Simulation summary

crystal  space group  system  theory  result  measured
intermetallic Cu₃Au₇  No. 123  -  PBEsol  density ρ 16.99 g/cm3; density of states at the Fermi energy 0.30 per eV per atom  -
double perovskite La₂MgMnO₆  -  gap: HSE06, wavelength: 193, thickness: 500  r2SCAN+U with independent particles and HSE06's gap, where absorption reaches 1 per μm  threshold energy hν for an absorption coefficient of 1 per micron 4.28 eV  -
Ag2InGaO4  P-3m1  -  HSE06  theoretical bandgap energy 1.75 eV  -
orthorhombic perovskite LaScO₃  -  -  r2SCANh  ion-clamped dielectric constant 4.39; frequency of the lowest Γ-point optical mode 93 cm^-1; frequency of the highest optical mode at the Γ point (LO–TO splitting included) 679 cm^-1  -
palladium telluride (Pd₅Te₂)  No. 15  -  r2SCAN  magnetization M 0.00 Bohr magnetons per atom  -
V3WAl2C2  P3m1  -  r2SCAN  density ρ 7.06 g/cm3; energy above the convex hull of competing phases 45 meV atom⁻¹; cohesive energy E_c 6.01 eV per atom; density of states at the Fermi energy 0.53 per eV per atom  -
SbCl₅  No. 194  -  r2SCAN+D4  volume 31.4 Å3/atom  volume 32.43 Å³/atom (diffraction)
NaCl-type ScP  -  -  r2SCAN, with independent particles  thin-film extinction coefficient (k) at λ = 248 nm 2.24; refractive index n of the film at 248 nm 2.22  -
indium aluminum oxide (InAlO₃)  No. 194  -  r2SCAN  electron-phonon coupling strength calculated with r2SCAN for 0.05 added electrons per atom 0.275; logarithmic average phonon frequency ω_log at a doping of 0.05 electrons per atom in r2SCAN 43.7 meV; r2SCAN-based critical temperature for superconductivity in anisotropic theory under n-type doping of 0.05 electrons per atom 0.0 K; T_c at 0.05 e/atom electron doping (r2SCAN) 0.0 K  -
Th3IrTe2  C2/m  -  r2SCAN+rVV10  volume 30.6 Å3/atom  -
intermetallic Sc₁₁Cu₄Al₉  No. 65  -  r2SCAN  bulk modulus B_0 88 GPa  -
Ag₂CdSiTe₄  No. 121  -  HSE06  theoretical E_g (direct) 1.11 eV; theoretical band gap in the presence of spin-orbit coupling 0.88 eV  -